crystal; symmetry; system; theory; calculated VBM–CBM gap [eV]; experiment
monoclinic AsIW; No. 6; -3% biaxial strain in the (001) plane; r2SCAN+D3(BJ); 0.00; -
hexagonal GeSn; No. 186; +0.8% uniaxial strain along [11-20]; DFT (PBE); 0.00; -
monoclinic O9TeW2; No. 8; -; DFT (PBE); 1.42; -
SiO2; P6222; -; WC; 6.22; SiO2 (quartz, P3121): band gap = 9.0 eV (approximate)
monoclinic Si7Sn; No. 6; +1.5% biaxial strain in the (100) plane, other dimensions held; HSE03; 0.40; -
orthorhombic Ag4CsI6Rb; No. 38; +2.4% uniaxial strain along [010], other dimensions held; DFT (PBEsol); 2.21; -
CaTiO3; P4mm; on the lattice of PbTiO3; DFT (PBE); 2.37; unstrained CaTiO3 (Pnma): band gap = 3.51 eV (powder, 295 K, UV-vis)
monoclinic Pd2Se3Te; No. 7; -3% biaxial strain in the (001) plane; optB88-vdW; 0.00; -
Al3GaO6; R-3; +2% biaxial strain in the (0001) plane, other dimensions held; HSE06@PBE; 6.09; Al3GaO6 (alloy, R-3c): band gap = 7.88 eV (film, XPS energy-loss onset)
orthorhombic Sc2Se3 (scandium sesquiselenide); No. 62; -2% biaxial strain in the (100) plane; DFT (PBE); 0.15; unstrained Sc2Se3 (Fddd): band gap = 2.13 eV
monoclinic Na6NbO16Ta; No. 5; -; HSE06@PBE; 5.00; -
triclinic As3O14PSi2; No. 1; +1% biaxial strain in the (001) plane; HSE06@PBE; 4.57; -
orthorhombic Bi2Na2O3S; No. 44; -; r2SCAN+D3(BJ); 1.86; -
trigonal C6GeSi5; No. 156; -; HSE06@PBE; 2.62; -
trigonal CdTe2Zn; No. 156; -1% biaxial strain in the (0001) plane; HSE06@PBE; 1.46; -
Mg6SeTe5; P3m1; +1.8% shear strain between [1-100] and [0001]; optB88-vdW; 2.11; -
tetragonal Cu2O4SnZn; No. 99; at 1.5 GPa; r2SCAN+D3(BJ); 0.00; -
monoclinic GeNbSi3V3; No. 6; on the lattice of NbTi3Si3Ge; r2SCAN meta-GGA; 0.00; -
CaPbTi2O6; Pmm2; -; GW (G0W0 from PBE); 4.11; -
cubic CsI (caesium iodide); No. 225; -; SCAN; 4.42; CsI (Pm-3m): band gap = 6.4 eV (host lattice of activated phosphor)
2H-WSSe; P63mc; -; HSE06@PBE; 1.22; WSSe (P3m1): optical gap = 1.9 eV (film, 1 layer, 0 K, photoluminescence)
tetragonal As2GaIn3P2; No. 115; -; HSE03; 0.89; -
cubic potassium metaniobate; -; +2.25% biaxial strain in the (001) plane; HSE06 hybrid DFT; 2.60; -
In2GaAlS6; P-6m2; -; DFT (PBE); 0.18; -